DFT results

Q: What does PET-MAD-S 1.6 (machine-learned potential) give for Ba2F2BrCl (P21/m) (2 + 2 superlattice)?
A: The bulk modulus is 42 GPa.

Task: estimate the PET-OMAD-S (machine-learned potential) result for AsCCsLuSc (P4mm, no. 99) ((1+1) SL).
Answer: bulk modulus 32 GPa

Task: estimate the PET-OMAD-S (machine-learned potential) result for TaNbW2C2N2 (Pm) (2 + 2 superlattice).
Answer: bulk modulus 337 GPa

Task: estimate the DFT-PBEsol result for Al<sub>4</sub>AsBi<sub>2</sub>Sb (P-4m2, no. 115) ((1+1) SL).
Answer: bulk modulus 52 GPa

Task: estimate the Stillinger-Weber (force field) result for S<sub>2</sub>SeTeZn<sub>4</sub> (P-4m2, no. 115) ((1+1) SL).
Answer: bulk modulus 90 GPa

Task: estimate the MACE-MPA-0 (machine-learned potential) result for Ag<sub>2</sub>NbO<sub>6</sub>Ta (R-3, no. 148) ((1+1) SL).
Answer: bulk modulus 164 GPa

Task: estimate the SevenNet-l3i5 (machine-learned potential) result for Co<sub>2</sub>GeRu<sub>2</sub>SiZn<sub>2</sub> (P-4m2, no. 115) ((1+1) SL).
Answer: bulk modulus 194 GPa

Q: What does PET-OMat-S (machine-learned potential) give for BGaLi<sub>4</sub>Sb<sub>2</sub> (R-3m, no. 166) ((1+1) SL)?
A: The bulk modulus is 38 GPa.

Q: What does PET-OMat-S (machine-learned potential) give for AuCuPd (P2/m) (1 + 1 superlattice)?
A: The bulk modulus is 146 GPa.

Task: estimate the MACE-MPA-0 (machine-learned potential) result for Cd<sub>2</sub>MgO<sub>4</sub>Zn (Cm, no. 8) ((1+1) SL).
Answer: bulk modulus 100 GPa

Task: estimate the PET-MAD-S 1.6 (machine-learned potential) result for Ge<sub>4</sub>S<sub>2</sub>SeTe (Pm, no. 6) ((1+1) SL) (remark: doubtful: it relaxed to a cell whose proportions differ from the given one's by over 8%).
Answer: bulk modulus 26 GPa

Task: estimate the MACE-MPA-0 (machine-learned potential) result for TiCrN2 (P4/mmm) (1 + 1 superlattice).
Answer: bulk modulus 210 GPa

Task: estimate the PET-OMat-S (machine-learned potential) result for Cd<sub>2</sub>HgS<sub>2</sub>Se<sub>2</sub>Zn (Pm, no. 6) ((1+1) SL).
Answer: bulk modulus 49 GPa

Q: What does PET-OMat-S (machine-learned potential) give for PbSSeSn (R3m, no. 160)?
A: The bulk modulus is 38 GPa.

Q: What does PET-OMat-S (machine-learned potential) give for CoCu<sub>2</sub>Pt (P4mm, no. 99)?
A: The bulk modulus is 171 GPa.

Task: estimate the SevenNet-0 (machine-learned potential) result for Hg<sub>2</sub>Nb<sub>3</sub>Zr<sub>3</sub> (R32, no. 155) ((1+1) SL).
Answer: bulk modulus 107 GPa

Task: estimate the DFT-PBEsol result for MgS<sub>6</sub>Si<sub>2</sub>Zn (P1, no. 1) ((1+1) SL).
Answer: bulk modulus 32 GPa

Task: estimate the PBE+D3(BJ) result for S<sub>2</sub>Se<sub>2</sub>TiZr (P-3m1, no. 164) ((2+2) SL).
Answer: bulk modulus 39 GPa

Task: estimate the PET-OMAD-S (machine-learned potential) result for GaInSSe (Pm, no. 6) ((1+1) SL).
Answer: bulk modulus 30 GPa

Task: estimate the DFT-PBEsol result for AsOsP (P2<sub>1</sub>2<sub>1</sub>2, no. 18) ((2+2) SL).
Answer: bulk modulus 205 GPa

Q: What does PET-OMAD-S (machine-learned potential) give for Ag<sub>2</sub>AlCu (P4/mmm, no. 123)?
A: The bulk modulus is 119 GPa.

Task: estimate the PET-OMat-S (machine-learned potential) result for C<sub>2</sub>Hf<sub>3</sub>N<sub>2</sub>Zr<sub>3</sub> (R3, no. 146) ((1+1) SL).
Answer: bulk modulus 184 GPa

Task: estimate the EAM (force field) result for Fe<sub>2</sub>NiPt (Pmmm, no. 47).
Answer: bulk modulus 167 GPa

Task: estimate the MACE-MPA-0 (machine-learned potential) result for AsNb<sub>2</sub>P<sub>3</sub>Ta<sub>2</sub> (Pm, no. 6) ((2+2) SL).
Answer: bulk modulus 210 GPa

Task: estimate the EAM (force field) result for AgCoCu<sub>2</sub> (I4/mmm, no. 139) (remark: not the ground state).
Answer: bulk modulus 123 GPa

Task: estimate the DFT (r2SCAN) result for CuAu-ordered Ga2AsP (P-4m2) (1 + 1 superlattice).
Answer: bulk modulus 82 GPa

Q: What does SevenNet-l3i5 (machine-learned potential) give for N<sub>4</sub>O<sub>2</sub>Si<sub>2</sub>TiZr (P1, no. 1) ((1+1) SL)?
A: The bulk modulus is 102 GPa.

Task: estimate the DFT-PBE result for AgAsBa (P6<sub>3</sub>/mmc, no. 194).
Answer: bulk modulus 44 GPa

Task: estimate the MACE-MPA-0 (machine-learned potential) result for PtAs<sub>2</sub> (platinum diarsenide) (C2/c, no. 15).
Answer: bulk modulus 113 GPa
In the lab, PtAs2 (cubic pyrite, Pa-3) shows a bulk modulus of 224 GPa (powder, synchrotron X-ray diffraction in diamond anvil cell).

Q: What does MACE-MPA-0 (machine-learned potential) give for Al<sub>2</sub>GaGeNi<sub>4</sub> (P4/mmm, no. 123) ((1+1) SL) (remark: doubtful: it relaxed to a cell whose proportions differ from the given one's by over 8%)?
A: The bulk modulus is 159 GPa.

Task: estimate the MACE-MPA-0+D3(BJ) (machine-learned potential) result for AsGa<sub>6</sub>P<sub>5</sub> (Cm, no. 8).
Answer: bulk modulus 84 GPa

Q: What does PET-OMat-S+D3(BJ) (machine-learned potential) give for WS<sub>2</sub> (tungsten disulfide) (P6<sub>3</sub>/mmc, no. 194)?
A: The bulk modulus is 61 GPa.
As measured, it has a bulk modulus of 61 GPa.